DFT results

We ran PET-OMat-S (machine-learned potential) on monoclinic Ag1 Ni3 Sn3 (space group Cm) and found that its polycrystalline shear modulus in the Voigt-Reuss-Hill approximation is 30.44 GPa, its isotropic Young's modulus in the Voigt–Reuss–Hill (VRH) scheme is 82.67 GPa, its ν (Hill average) is 0.358, its longitudinal sound velocity v_l (polycrystalline) is 3.995 km/s, its shear sound speed (polycrystalline) is 1.880 km/s and its Debye characteristic temperature from elastic data is 242.0 K.
We ran MACE-MPA-0 (machine-learned potential) on orthorhombic Co2 Mo3 Ru3 (space group Pmm2) and found that its polycrystalline shear modulus in the Voigt-Reuss-Hill approximation is 78.26 GPa, its isotropic Young's modulus in the Voigt–Reuss–Hill (VRH) scheme is 213.1 GPa, its ν (Hill average) is 0.362, its longitudinal sound velocity v_l (polycrystalline) is 5.832 km/s, its shear sound speed (polycrystalline) is 2.715 km/s and its Debye characteristic temperature from elastic data is 378.9 K.
When ST12 Ge is calculated with B1WC, the calculated E_g^dir is 1.070 eV.
When PuSe (space group Pm-3m) is calculated with BLYP, the bulk modulus B_0 is 58 GPa. Experimentally, PuSe (Fm-3m) has a bulk modulus of 98 GPa (high-pressure experiment).